Relaxed structures from a DFT study of Ni on Li's site in LiTaO3 (R3c)

They can include metastable forms and reference structures, such as a clean host or a free molecule. Learned potentials proposed many of the starting structures, and made any amorphous part.

A periodic cell (Li15NiO48Ta16, charge +3, atomic moments summing to 1.9 μB), relaxed in r2SCAN with forces of up to 0.43 eV/Å left:
80
Lattice="5.1374 -8.8982 0 -5.1374 -8.8982 0 -5.1374 -2.9661 -9.201" pbc="T T T"
Li -2.62 -16.281 -9.19
Li -5.098 -11.901 -9.187
Li -7.66 -16.266 -9.145
Ni 0.034 -11.855 -8.909
Ta -5.131 -14.814 -8.464
Ta -7.576 -10.324 -8.525
Ta -2.623 -10.305 -8.493
Ta -5.167 -5.999 -8.5
O -4.292 -19.577 -7.677
O -1.495 -11.698 -7.575
O -4.525 -4.325 -7.583
O -4.121 -16.142 -7.521
O -6.778 -15.02 -7.514
O -1.654 -15.037 -7.516
O -4.494 -13.269 -7.525
O -6.714 -11.694 -7.522
O -4.189 -10.573 -7.494
O -7.083 -8.863 -7.49
O -1.928 -8.816 -7.521
O -4.14 -7.203 -7.496
Li -5.156 -17.761 -6.945
Li -7.687 -13.335 -6.883
Li -2.574 -13.335 -6.948
Li -5.117 -8.875 -6.759
Ta -2.59 -16.298 -6.156
Ta -5.126 -11.869 -6.159
Ta -2.553 -7.379 -6.156
Ta -0.016 -11.864 -6.05
O -3.601 -17.636 -5.221
O -3.228 -14.774 -5.192
O -6.137 -13.162 -5.191
O -0.975 -13.221 -5.186
O -3.469 -12.08 -5.211
O -5.757 -10.316 -5.231
O -0.674 -10.322 -5.195
O -3.579 -8.696 -5.226
O -6.072 -7.62 -5.225
O -0.926 -7.601 -5.182
O -3.194 -5.829 -5.217
O -3.482 -3.11 -5.195
Li -2.529 -19.216 -4.572
Li -5.157 -14.808 -4.629
Li -2.629 -10.351 -4.613
Li -5.094 -5.973 -4.576
Ta -2.575 -13.387 -3.886
Ta -5.139 -8.883 -3.881
Ta -0.01 -8.859 -3.867
Ta -2.548 -4.41 -3.859
O -1.65 -17.987 -2.937
O -1.577 -14.676 -2.872
O -4.209 -13.532 -2.893
O 0.944 -13.545 -2.887
O -1.9 -11.834 -2.914
O -4.106 -10.212 -2.946
O 1.006 -10.175 -2.88
O -1.651 -9.068 -2.867
O -4.488 -7.341 -2.942
O 0.645 -7.336 -2.902
O -1.548 -5.734 -2.899
O -1.904 -2.887 -2.872
Li -5.115 -11.829 -2.371
Li -2.576 -7.349 -2.415
Li -2.569 -16.33 -2.33
Li 0.041 -11.856 -2.237
Ta -2.527 -10.478 -1.673
Ta 0.023 -14.811 -1.598
Ta 2.544 -10.327 -1.597
Ta 0.02 -5.902 -1.619
O -0.894 -16.235 -0.56
O -0.605 -13.3 -0.61
O -3.578 -11.68 -0.615
O 1.595 -11.646 -0.595
O -0.942 -10.579 -0.614
O -3.406 -8.921 -0.559
O 1.936 -8.792 -0.629
O -0.99 -7.271 -0.627
O -3.461 -6.181 -0.641
O 1.668 -6.102 -0.612
O -0.659 -4.355 -0.632
O -0.854 -1.472 -0.551

A periodic cell (Li15NiO48Ta16, charge +3), relaxed in HSE06 with forces of up to 0.14 eV/Å left:
80
Lattice="5.1374 -8.8982 0 -5.1374 -8.8982 0 -5.1374 -2.9661 -9.201" pbc="T T T"
Li -2.633 -16.284 -9.175
Li -7.658 -16.239 -9.174
Li -5.101 -11.913 -9.19
Ni 0.006 -11.849 -8.817
Ta -5.134 -14.813 -8.472
Ta -7.595 -10.366 -8.536
Ta -2.62 -10.275 -8.535
Ta -5.184 -6.011 -8.538
O -4.3 -19.578 -7.646
O -1.424 -11.711 -7.644
O -4.537 -4.252 -7.647
O -4.124 -16.12 -7.515
O -6.768 -15.033 -7.517
O -1.64 -15.049 -7.522
O -4.503 -13.281 -7.522
O -6.679 -11.671 -7.516
O -4.131 -10.6 -7.496
O -7.125 -8.889 -7.497
O -1.939 -8.82 -7.525
O -4.142 -7.157 -7.499
Li -5.155 -17.748 -6.953
Li -2.58 -13.367 -6.935
Li -7.654 -13.329 -6.919
Li -5.132 -8.881 -6.769
Ta -2.594 -16.307 -6.158
Ta -5.109 -11.873 -6.159
Ta -2.556 -7.37 -6.158
Ta 0.004 -11.851 -6.025
O -3.615 -17.619 -5.215
O -3.192 -14.78 -5.186
O -0.962 -13.201 -5.183
O -6.131 -13.146 -5.184
O -3.463 -12.097 -5.214
O -5.727 -10.32 -5.239
O -0.679 -10.333 -5.185
O -3.583 -8.678 -5.235
O -6.083 -7.638 -5.233
O -0.942 -7.61 -5.178
O -3.18 -5.822 -5.223
O -3.479 -3.111 -5.184
Li -5.134 -14.812 -4.662
Li -2.643 -10.358 -4.58
Li -7.65 -10.303 -4.589
Li -5.097 -5.987 -4.583
Ta -2.56 -13.371 -3.857
Ta -5.135 -8.882 -3.884
Ta -0.029 -8.87 -3.859
Ta -2.54 -4.412 -3.855
O -1.645 -18.008 -2.953
O -4.109 -10.194 -2.95
O -4.507 -7.334 -2.955
O -1.569 -14.661 -2.855
O -4.205 -13.554 -2.897
O 0.959 -13.555 -2.88
O -1.952 -11.818 -2.884
O 1.005 -10.166 -2.875
O -1.644 -9.08 -2.857
O 0.63 -7.349 -2.897
O -1.551 -5.738 -2.894
O -1.91 -2.9 -2.863
Li -2.563 -16.344 -2.397
Li -5.092 -11.829 -2.398
Li -2.599 -7.37 -2.388
Li 0.003 -11.848 -2.232
Ta 0.057 -14.82 -1.591
Ta -2.591 -10.415 -1.595
Ta 2.547 -10.319 -1.594
Ta 0.007 -5.92 -1.644
O -0.59 -13.321 -0.604
O -3.614 -11.695 -0.639
O 1.587 -11.627 -0.599
O -0.975 -10.589 -0.601
O 1.952 -8.784 -0.645
O -0.994 -7.264 -0.626
O -3.455 -6.16 -0.64
O 1.665 -6.104 -0.619
O -0.661 -4.378 -0.627
O -0.828 -16.298 -0.524
O -3.436 -8.898 -0.525
O -0.862 -1.447 -0.522

A periodic cell (Li15NiO48Ta16, charge +2, net moment 1 μB), relaxed in HSE06 with forces of up to 0.18 eV/Å left:
80
Lattice="5.1374 -8.8982 0 -5.1374 -8.8982 0 -5.1374 -2.9661 -9.201" pbc="T T T"
Li -7.663 -16.274 -9.179
Li -2.609 -16.299 -9.184
Li -5.107 -11.913 -9.19
Ni 0.016 -11.87 -8.875
Ta -5.139 -14.833 -8.479
Ta -7.619 -10.374 -8.537
Ta -2.615 -10.302 -8.533
Ta -5.138 -6 -8.476
O -4.284 -19.594 -7.657
O -1.439 -11.722 -7.658
O -4.13 -16.138 -7.521
O -6.772 -15.056 -7.522
O -1.639 -15.07 -7.527
O -4.511 -13.295 -7.529
O -6.693 -11.686 -7.525
O -4.155 -10.613 -7.507
O -7.12 -8.896 -7.507
O -1.933 -8.847 -7.523
O -4.137 -7.242 -7.501
O -4.501 -4.408 -7.511
Li -5.148 -17.79 -6.922
Li -7.677 -13.359 -6.906
Li -2.575 -13.368 -6.944
Li -5.137 -8.911 -6.796
Ta -2.59 -16.318 -6.166
Ta -5.124 -11.883 -6.17
Ta -2.557 -7.401 -6.159
Ta 0.013 -11.89 -6.069
O -3.603 -17.632 -5.221
O -3.205 -14.792 -5.206
O -6.135 -13.165 -5.199
O -0.99 -13.201 -5.199
O -3.476 -12.097 -5.227
O -0.65 -10.351 -5.213
O -5.74 -10.332 -5.24
O -3.575 -8.708 -5.223
O -6.083 -7.647 -5.234
O -0.935 -7.634 -5.191
O -3.176 -5.86 -5.218
O -3.478 -3.13 -5.194
Li -5.143 -14.832 -4.627
Li -2.614 -10.377 -4.584
Li -7.663 -10.331 -4.573
Li -5.111 -5.979 -4.581
Ta -2.576 -13.371 -3.876
Ta -5.136 -8.897 -3.885
Ta -0.014 -8.891 -3.861
Ta -2.555 -4.427 -3.862
O -4.511 -7.348 -2.954
O -1.641 -18.016 -2.945
O -1.57 -14.654 -2.899
O -4.215 -13.567 -2.909
O 0.945 -13.548 -2.916
O -1.958 -11.828 -2.901
O -4.122 -10.209 -2.94
O 1.012 -10.187 -2.888
O -1.644 -9.106 -2.879
O 0.623 -7.365 -2.905
O -1.561 -5.75 -2.902
O -1.912 -2.914 -2.875
Li -2.601 -7.394 -2.368
Li -2.558 -16.333 -2.34
Li 0.002 -11.86 -2.253
Li -5.108 -11.847 -2.33
Ta 0.025 -14.825 -1.597
Ta -2.584 -10.426 -1.6
Ta 2.563 -10.347 -1.587
Ta -0.009 -5.915 -1.623
O -0.95 -16.173 -0.61
O -0.599 -13.297 -0.629
O -3.598 -11.707 -0.626
O 1.59 -11.648 -0.599
O -0.967 -10.593 -0.608
O -3.398 -8.91 -0.562
O 1.946 -8.815 -0.644
O -1.012 -7.274 -0.638
O -3.479 -6.166 -0.641
O 1.638 -6.122 -0.616
O -0.645 -4.387 -0.627
O -0.864 -1.505 -0.547

A periodic cell (Li15NiO48Ta16, charge +1, net moment 2 μB), relaxed in HSE06:
80
Lattice="5.1374 -8.8982 0 -5.1374 -8.8982 0 -5.1374 -2.9661 -9.201" pbc="T T T"
Li -7.682 -16.301 -9.181
Li -2.588 -16.307 -9.182
Li -5.127 -11.89 -9.185
Ni 0.004 -11.863 -8.98
Ta -5.138 -14.832 -8.481
Ta -7.661 -10.363 -8.49
Ta -2.607 -10.354 -8.489
Ta -5.143 -5.982 -8.49
O -4.218 -19.513 -7.557
O -1.538 -11.693 -7.554
O -4.511 -4.381 -7.558
O -4.124 -16.132 -7.519
O -6.772 -15.053 -7.524
O -1.632 -15.049 -7.522
O -4.513 -13.295 -7.527
O -6.697 -11.683 -7.517
O -4.198 -10.595 -7.513
O -7.076 -8.855 -7.517
O -1.94 -8.85 -7.526
O -4.134 -7.236 -7.509
Li -5.137 -17.788 -6.895
Li -2.576 -13.354 -6.897
Li -2.566 -4.455 -6.901
Li -5.136 -8.899 -6.833
Ta -2.575 -16.312 -6.172
Ta -5.135 -11.877 -6.172
Ta -2.559 -7.413 -6.172
Ta 0.002 -11.866 -6.121
O -3.584 -17.622 -5.222
O -3.194 -14.781 -5.217
O -6.141 -13.173 -5.21
O -0.99 -13.185 -5.209
O -3.493 -12.089 -5.222
O -5.753 -10.335 -5.228
O -0.642 -10.34 -5.214
O -3.573 -8.715 -5.222
O -6.074 -7.636 -5.222
O -0.929 -7.631 -5.212
O -3.187 -5.874 -5.228
O -3.495 -3.163 -5.208
Li -5.133 -14.831 -4.599
Li -7.686 -10.361 -4.579
Li -2.592 -10.379 -4.576
Li -5.122 -5.957 -4.579
Ta -2.572 -13.358 -3.874
Ta -5.138 -8.9 -3.882
Ta -0.006 -8.893 -3.874
Ta -2.56 -4.448 -3.874
O -1.639 -18.017 -2.933
O -1.567 -14.654 -2.903
O -4.207 -13.565 -2.913
O 0.939 -13.562 -2.919
O -1.941 -11.821 -2.922
O -4.123 -10.205 -2.929
O 1.005 -10.2 -2.914
O -1.633 -9.109 -2.906
O -4.508 -7.361 -2.937
O 0.632 -7.366 -2.915
O -1.56 -5.757 -2.909
O -1.933 -2.922 -2.909
Li -2.557 -16.327 -2.297
Li -5.128 -11.852 -2.298
Li 0 -11.866 -2.271
Li -2.58 -7.415 -2.306
Ta 0.02 -14.825 -1.593
Ta -2.568 -10.403 -1.592
Ta 2.555 -10.375 -1.592
Ta 0.002 -5.935 -1.599
O -0.965 -16.175 -0.617
O -0.614 -13.306 -0.623
O -3.583 -11.695 -0.626
O 1.568 -11.677 -0.616
O -0.942 -10.601 -0.617
O -3.247 -8.867 -0.617
O 1.946 -8.838 -0.631
O -1.003 -7.25 -0.622
O -3.489 -6.152 -0.625
O 1.644 -6.142 -0.619
O -0.632 -4.399 -0.625
O -0.918 -1.646 -0.613

A periodic cell (Li15NiO48Ta16, net moment 1 μB), relaxed in HSE06 with forces of up to 0.11 eV/Å left:
80
Lattice="5.1374 -8.8982 0 -5.1374 -8.8982 0 -5.1374 -2.9661 -9.201" pbc="T T T"
Li -5.151 -11.868 -9.183
Li -7.694 -7.413 -9.188
Li -2.568 -7.414 -9.193
Ni -5.08 -2.983 -9.071
Ta -5.138 -14.834 -8.497
Ta -7.734 -10.371 -8.465
Ta -2.584 -10.384 -8.5
Ta -5.135 -5.934 -8.495
O -4.121 -16.125 -7.521
O -6.77 -15.059 -7.53
O -1.617 -15.025 -7.516
O -4.514 -13.302 -7.534
O -6.708 -11.682 -7.52
O -1.554 -11.697 -7.524
O -4.197 -10.607 -7.527
O -1.937 -8.867 -7.53
O -7.052 -8.829 -7.538
O -4.126 -7.24 -7.527
O -4.467 -4.388 -7.534
O -4.133 -19.372 -7.341
Li -2.571 -13.352 -6.873
Li -5.135 -8.9 -6.884
Li -2.547 -4.462 -6.88
Li -0.009 -8.843 -6.847
Ta -2.557 -16.323 -6.194
Ta -5.143 -11.871 -6.189
Ta 0.006 -11.844 -6.175
Ta -2.575 -7.429 -6.197
O -3.572 -17.596 -5.208
O -3.182 -14.78 -5.232
O -6.144 -13.184 -5.232
O -0.996 -13.161 -5.218
O -3.509 -12.086 -5.223
O -5.763 -10.339 -5.232
O -0.657 -10.345 -5.196
O -3.577 -8.729 -5.23
O -6.064 -7.631 -5.221
O -0.93 -7.64 -5.234
O -3.191 -5.896 -5.232
O -3.509 -3.195 -5.204
Li -5.124 -14.839 -4.593
Li -7.708 -10.381 -4.606
Li -2.587 -10.39 -4.582
Li -5.13 -5.932 -4.592
Ta -2.569 -13.358 -3.892
Ta -5.141 -8.901 -3.886
Ta -0.015 -8.902 -3.887
Ta -2.569 -4.46 -3.891
O -1.643 -18.022 -2.938
O -1.562 -14.658 -2.919
O -4.198 -13.571 -2.925
O 0.939 -13.575 -2.926
O -1.94 -11.819 -2.928
O -4.129 -10.21 -2.931
O 0.992 -10.216 -2.936
O -1.641 -9.099 -2.913
O -4.501 -7.374 -2.932
O 0.628 -7.376 -2.924
O -1.559 -5.762 -2.913
O -1.942 -2.931 -2.944
Li -0.003 -11.878 -2.295
Li -2.565 -7.41 -2.28
Li 2.556 -7.427 -2.312
Li -0.008 -2.975 -2.288
Ta 0.007 -14.832 -1.594
Ta -2.566 -10.398 -1.602
Ta 2.545 -10.395 -1.611
Ta -0.005 -5.95 -1.582
O -0.981 -1.808 -0.663
O -0.989 -16.146 -0.63
O -0.631 -13.312 -0.628
O -3.573 -11.694 -0.63
O 1.541 -11.7 -0.641
O -0.941 -10.6 -0.623
O 1.946 -8.861 -0.633
O -3.16 -8.84 -0.627
O -0.998 -7.232 -0.603
O 1.653 -6.162 -0.628
O -3.5 -6.148 -0.612
O -0.607 -4.424 -0.609

A periodic cell (Li15NiO48Ta16, charge -1), relaxed in HSE06 with forces of up to 0.11 eV/Å left:
80
Lattice="5.1374 -8.8982 0 -5.1374 -8.8982 0 -5.1374 -2.9661 -9.201" pbc="T T T"
Li -5.218 -11.867 -9.156
Li -2.559 -7.465 -9.163
Li -7.628 -7.349 -9.148
Ta -5.151 -14.877 -8.493
Ta -7.865 -10.381 -8.536
Ta -5.131 -5.875 -8.466
Ta -2.614 -10.42 -8.428
O -4.148 -16.129 -7.47
O -6.785 -15.063 -7.516
O -1.63 -15.034 -7.513
O -4.556 -13.307 -7.526
O -6.763 -11.655 -7.521
O -4.268 -10.584 -7.501
O -1.959 -8.873 -7.499
O -7.107 -8.845 -7.513
O -4.142 -7.219 -7.507
O -4.482 -4.401 -7.456
O -1.633 -11.682 -7.407
O -4.195 -19.394 -7.306
Li -5.179 -8.895 -6.942
Li -2.562 -4.443 -6.856
Li -2.616 -13.363 -6.838
Li -0.045 -8.859 -6.792
Ta -2.554 -16.369 -6.208
Ta -5.189 -11.878 -6.201
Ta -0.011 -11.852 -6.167
Ta -2.591 -7.421 -6.178
O -3.572 -17.612 -5.178
O -3.191 -14.803 -5.219
O -6.179 -13.186 -5.229
O -1.011 -13.182 -5.194
O -3.554 -12.111 -5.215
O -5.792 -10.35 -5.193
O -0.65 -10.349 -5.152
O -3.58 -8.748 -5.228
O -6.066 -7.645 -5.218
O -0.945 -7.646 -5.208
O -3.198 -5.9 -5.207
O -3.526 -3.193 -5.156
Li -2.594 -10.424 -4.631
Li 2.547 -10.396 -4.58
Li -0.017 -5.936 -4.551
Li 0.003 -14.836 -4.543
Ta -2.571 -13.429 -3.897
Ta -5.146 -8.917 -3.898
Ta 0.004 -8.904 -3.858
Ta -2.585 -4.449 -3.859
O -4.459 -7.35 -3.009
O -1.627 -17.997 -2.894
O -1.537 -14.663 -2.9
O -4.194 -13.58 -2.902
O 0.943 -13.594 -2.896
O -1.921 -11.85 -2.935
O -4.124 -10.225 -2.931
O 1.013 -10.209 -2.894
O -1.631 -9.122 -2.903
O 0.627 -7.374 -2.891
O -1.546 -5.761 -2.928
O -1.938 -2.925 -2.894
Li 0.021 -11.928 -2.289
Li -2.495 -7.43 -2.336
Li -0.004 -3.004 -2.282
Li 2.563 -7.387 -2.238
Ta -2.534 -10.482 -1.647
Ta 2.57 -10.378 -1.553
Ta 0.09 -14.932 -1.545
Ta -0.024 -5.936 -1.536
O -3.109 -8.887 -0.655
O -1.182 -16.109 -0.638
O -0.591 -13.366 -0.571
O -3.568 -11.696 -0.61
O 1.579 -11.687 -0.588
O -0.929 -10.642 -0.636
O 1.899 -8.88 -0.572
O -1.029 -7.228 -0.6
O 1.586 -6.147 -0.555
O -3.353 -5.953 -0.618
O -0.612 -4.369 -0.615
O -0.93 -1.682 -0.603
Ni -4.87 -8.344 -0.544

A periodic cell (Li15NiO48Ta16, charge +3), relaxed in DD-RSH-CAM with forces of up to 0.21 eV/Å left:
80
Lattice="5.1374 -8.8982 0 -5.1374 -8.8982 0 -5.1374 -2.9661 -9.201" pbc="T T T"
Li -2.701 -16.333 -9.155
Li -7.666 -16.228 -9.168
Li -5.025 -11.942 -9.17
Ni -0.021 -11.858 -9.088
Ta -7.488 -10.349 -8.621
Ta -5.244 -6.127 -8.608
Ta -5.142 -14.809 -8.475
Ta -2.598 -10.273 -8.533
O -1.35 -11.634 -7.575
O -4.638 -4.335 -7.562
O -4.123 -16.089 -7.498
O -1.645 -15.075 -7.515
O -6.757 -15.039 -7.499
O -4.526 -13.276 -7.516
O -6.673 -11.636 -7.504
O -4.118 -10.613 -7.489
O -7.118 -8.87 -7.513
O -1.946 -8.817 -7.518
O -4.133 -7.164 -7.507
O -4.188 -19.407 -7.436
Li -5.172 -17.64 -6.867
Li -2.616 -13.427 -6.926
Li -7.482 -13.308 -6.812
Li -5.132 -8.889 -6.757
Ta -2.591 -16.327 -6.157
Ta -5.095 -11.839 -6.162
Ta -2.577 -7.386 -6.166
Ta -0.088 -11.828 -5.99
O -3.625 -17.625 -5.225
O -3.186 -14.785 -5.187
O -1.008 -13.191 -5.153
O -6.149 -13.13 -5.223
O -3.486 -12.093 -5.191
O -5.716 -10.314 -5.217
O -3.594 -8.667 -5.218
O -6.098 -7.647 -5.21
O -0.948 -7.638 -5.195
O -3.17 -5.842 -5.221
O -3.519 -3.158 -5.242
O -0.713 -10.337 -5.11
Li -5.152 -14.817 -4.869
Li -7.675 -10.343 -4.6
Li -5.109 -5.977 -4.592
Li -2.662 -10.349 -4.538
Ta -2.57 -13.36 -3.85
Ta -5.148 -8.871 -3.87
Ta -2.549 -4.428 -3.87
Ta -0.026 -8.877 -3.845
O -1.621 -18.012 -2.903
O -1.56 -14.627 -2.873
O -4.204 -13.525 -2.868
O 0.963 -13.548 -2.902
O -1.981 -11.813 -2.878
O -4.109 -10.151 -2.909
O 1.008 -10.162 -2.884
O -1.625 -9.077 -2.853
O 0.665 -7.36 -2.9
O -4.521 -7.328 -2.941
O -1.546 -5.734 -2.911
O -1.94 -2.895 -2.924
Li -5.138 -11.769 -2.471
Li -2.615 -7.402 -2.495
Li -2.487 -16.328 -2.364
Li -0.005 -11.851 -2.228
Ta 0.055 -5.934 -1.709
Ta 0.041 -14.788 -1.593
Ta -2.576 -10.403 -1.569
Ta 2.54 -10.364 -1.591
O -0.945 -16.143 -0.604
O -0.58 -13.288 -0.61
O -3.616 -11.66 -0.589
O 1.556 -11.643 -0.606
O -0.962 -10.601 -0.597
O 2.009 -8.836 -0.587
O -0.911 -7.263 -0.628
O -3.481 -6.175 -0.616
O 1.643 -6.125 -0.602
O -0.696 -4.48 -0.617
O -0.922 -1.674 -0.577
O -3.252 -8.851 -0.544

A periodic cell (Li15NiO48Ta16, charge +1, net moment 2 μB), relaxed in DD-RSH-CAM with forces of up to 0.11 eV/Å left:
80
Lattice="5.1374 -8.8982 0 -5.1374 -8.8982 0 -5.1374 -2.9661 -9.201" pbc="T T T"
Li -7.681 -16.301 -9.188
Li -2.59 -16.307 -9.19
Li -5.127 -11.891 -9.192
Ni 0.003 -11.863 -9.003
Ta -5.138 -14.832 -8.482
Ta -7.658 -10.361 -8.49
Ta -2.61 -10.352 -8.489
Ta -5.143 -5.985 -8.489
O -4.206 -19.533 -7.561
O -1.527 -11.673 -7.558
O -4.534 -4.382 -7.562
O -4.118 -16.115 -7.515
O -6.761 -15.066 -7.52
O -1.622 -15.063 -7.518
O -4.53 -13.299 -7.523
O -6.69 -11.668 -7.515
O -4.188 -10.609 -7.509
O -7.093 -8.857 -7.512
O -1.957 -8.852 -7.523
O -4.127 -7.221 -7.505
Li -5.135 -17.79 -6.904
Li -7.707 -13.354 -6.91
Li -2.574 -13.351 -6.906
Li -5.136 -8.899 -6.837
Ta -2.575 -16.311 -6.172
Ta -5.135 -11.877 -6.172
Ta -2.558 -7.413 -6.172
Ta 0.002 -11.866 -6.121
O -3.589 -17.605 -5.218
O -3.177 -14.784 -5.213
O -6.147 -13.156 -5.207
O -0.997 -13.167 -5.206
O -3.505 -12.103 -5.218
O -5.736 -10.338 -5.225
O -0.624 -10.343 -5.211
O -3.579 -8.698 -5.219
O -6.086 -7.649 -5.219
O -0.939 -7.645 -5.208
O -3.169 -5.878 -5.223
O -3.507 -3.177 -5.206
Li -5.133 -14.831 -4.606
Li -7.686 -10.362 -4.586
Li -2.592 -10.379 -4.583
Li -5.123 -5.958 -4.586
Ta -2.572 -13.357 -3.875
Ta -5.138 -8.9 -3.884
Ta -0.006 -8.892 -3.874
Ta -2.56 -4.448 -3.875
O -1.627 -18.031 -2.929
O -1.561 -14.637 -2.9
O -4.195 -13.579 -2.91
O 0.95 -13.577 -2.916
O -1.959 -11.824 -2.918
O -4.117 -10.188 -2.926
O 1.012 -10.183 -2.911
O -1.621 -9.122 -2.904
O -4.526 -7.365 -2.933
O 0.615 -7.369 -2.911
O -1.553 -5.741 -2.906
O -1.951 -2.926 -2.906
Li -2.556 -16.327 -2.304
Li -5.128 -11.852 -2.305
Li 0 -11.866 -2.278
Li -2.58 -7.415 -2.313
Ta 0.02 -14.823 -1.594
Ta -2.567 -10.402 -1.593
Ta 2.555 -10.375 -1.593
Ta 0.002 -5.934 -1.601
O -0.972 -16.158 -0.614
O -0.597 -13.309 -0.619
O -3.589 -11.677 -0.622
O 1.562 -11.66 -0.613
O -0.953 -10.615 -0.614
O -3.23 -8.87 -0.614
O 1.964 -8.842 -0.627
O -1.009 -7.232 -0.618
O -3.501 -6.167 -0.622
O 1.632 -6.155 -0.615
O -0.615 -4.403 -0.62
O -0.929 -1.66 -0.611

A periodic cell (Li15NiO48Ta16, net moment 1 μB), relaxed in DD-RSH-CAM with forces of up to 0.15 eV/Å left:
80
Lattice="5.1374 -8.8982 0 -5.1374 -8.8982 0 -5.1374 -2.9661 -9.201" pbc="T T T"
Li -5.149 -11.87 -9.191
Li -7.696 -7.414 -9.197
Ni -5.095 -2.977 -9.126
Ta -5.138 -14.834 -8.488
Ta -7.717 -10.369 -8.465
Ta -2.588 -10.378 -8.495
Ta -5.139 -5.944 -8.49
O -4.111 -16.114 -7.518
O -6.764 -15.073 -7.527
O -1.613 -15.047 -7.507
O -4.53 -13.301 -7.53
O -6.692 -11.666 -7.513
O -1.552 -11.671 -7.519
O -4.197 -10.618 -7.523
O -1.957 -8.862 -7.525
O -7.065 -8.828 -7.533
O -4.118 -7.231 -7.521
O -4.502 -4.394 -7.535
O -4.134 -19.417 -7.384
Li -7.693 -13.36 -6.895
Li -2.57 -13.352 -6.883
Li -5.137 -8.899 -6.887
Li -0.001 -8.859 -6.867
Ta -2.562 -16.319 -6.185
Ta -5.141 -11.873 -6.184
Ta 0.002 -11.852 -6.172
Ta -2.57 -7.428 -6.191
O -3.579 -17.592 -5.211
O -3.166 -14.778 -5.228
O -6.152 -13.168 -5.229
O -1.008 -13.149 -5.215
O -3.513 -12.098 -5.221
O -5.743 -10.338 -5.226
O -0.629 -10.342 -5.199
O -3.586 -8.713 -5.223
O -0.935 -7.657 -5.233
O -6.075 -7.648 -5.213
O -3.174 -5.896 -5.23
O -3.514 -3.212 -5.207
Li -5.125 -14.838 -4.599
Li -7.705 -10.385 -4.614
Li -2.582 -10.389 -4.593
Li -5.131 -5.934 -4.6
Ta -2.574 -13.353 -3.887
Ta -5.141 -8.9 -3.879
Ta -0.011 -8.898 -3.885
Ta -2.565 -4.462 -3.89
O -1.63 -18.037 -2.926
O -1.55 -14.634 -2.921
O -4.191 -13.58 -2.92
O 0.944 -13.587 -2.925
O -1.955 -11.815 -2.926
O -4.118 -10.19 -2.922
O 1.003 -10.201 -2.933
O -1.628 -9.118 -2.916
O -4.522 -7.372 -2.924
O 0.619 -7.375 -2.924
O -1.551 -5.75 -2.91
O -1.963 -2.93 -2.947
Li -0.003 -11.875 -2.304
Li -2.564 -7.415 -2.288
Li 2.561 -7.422 -2.316
Li -0.012 -2.972 -2.291
Ta 0.005 -14.827 -1.592
Ta -2.562 -10.395 -1.596
Ta 2.547 -10.399 -1.605
Ta -0.001 -5.95 -1.583
O -0.989 -1.836 -0.658
O -1.021 -16.109 -0.635
O -0.611 -13.305 -0.627
O -3.582 -11.671 -0.62
O 1.526 -11.686 -0.638
O -0.946 -10.618 -0.619
O 1.969 -8.864 -0.623
O -3.124 -8.835 -0.632
O -1 -7.218 -0.601
O -3.512 -6.164 -0.608
O 1.636 -6.172 -0.62
O -0.59 -4.431 -0.604
Li -2.566 -13.345 -0.001

A periodic cell (Li15NiO48Ta16, charge +3), relaxed in HSE06 with forces of up to 0.19 eV/Å left:
80
Lattice="5.1374 -8.8982 0 -5.1374 -8.8982 0 -5.1374 -2.9661 -9.201" pbc="T T T"
Li -2.638 -16.3 -9.165
Li -7.662 -16.242 -9.176
Li -5.09 -11.918 -9.183
Ni 0.003 -11.847 -8.82
Ta -5.135 -14.813 -8.474
Ta -7.593 -10.367 -8.544
Ta -2.624 -10.27 -8.531
Ta -5.189 -6.015 -8.542
O -4.303 -19.571 -7.648
O -1.429 -11.701 -7.646
O -4.536 -4.255 -7.644
O -4.122 -16.114 -7.511
O -6.76 -15.032 -7.507
O -1.636 -15.045 -7.516
O -4.507 -13.278 -7.52
O -6.677 -11.664 -7.512
O -4.139 -10.597 -7.494
O -7.128 -8.883 -7.499
O -1.944 -8.815 -7.528
O -4.14 -7.152 -7.493
Li -5.157 -17.733 -6.925
Li -2.589 -13.397 -6.929
Li -7.603 -13.319 -6.862
Li -5.138 -8.878 -6.783
Ta -2.589 -16.31 -6.158
Ta -5.102 -11.865 -6.155
Ta -2.567 -7.373 -6.157
Ta 0.007 -11.854 -6.032
O -3.616 -17.62 -5.221
O -3.19 -14.773 -5.193
O -0.961 -13.202 -5.183
O -6.145 -13.148 -5.202
O -3.467 -12.096 -5.207
O -5.731 -10.318 -5.232
O -0.673 -10.336 -5.186
O -3.581 -8.682 -5.227
O -6.081 -7.636 -5.228
O -0.937 -7.62 -5.191
O -3.178 -5.827 -5.212
O -3.478 -3.119 -5.182
Li -5.138 -14.817 -4.772
Li -2.632 -10.363 -4.572
Li -7.659 -10.316 -4.594
Li -5.101 -5.985 -4.583
Ta -2.558 -13.373 -3.855
Ta -5.138 -8.882 -3.879
Ta -0.033 -8.872 -3.859
Ta -2.54 -4.411 -3.845
O -1.644 -18.001 -2.942
O -1.569 -14.661 -2.854
O -4.203 -13.55 -2.892
O 0.958 -13.55 -2.88
O -1.956 -11.815 -2.887
O -4.112 -10.191 -2.941
O 1.01 -10.166 -2.882
O -1.645 -9.077 -2.861
O 0.628 -7.353 -2.89
O -4.506 -7.334 -2.948
O -1.555 -5.739 -2.889
O -1.904 -2.896 -2.871
Li -2.547 -16.34 -2.371
Li -5.104 -11.816 -2.424
Li -2.604 -7.389 -2.444
Li -0.001 -11.849 -2.233
Ta 0.007 -5.92 -1.655
Ta 0.061 -14.813 -1.586
Ta -2.589 -10.418 -1.592
Ta 2.542 -10.324 -1.591
O -0.598 -13.315 -0.606
O -3.603 -11.692 -0.627
O 1.589 -11.633 -0.598
O -0.969 -10.584 -0.602
O 1.948 -8.792 -0.637
O -0.994 -7.261 -0.618
O -3.464 -6.15 -0.627
O 1.668 -6.11 -0.624
O -0.655 -4.38 -0.623
O -0.84 -16.291 -0.53
O -3.43 -8.893 -0.523
O -0.866 -1.462 -0.529
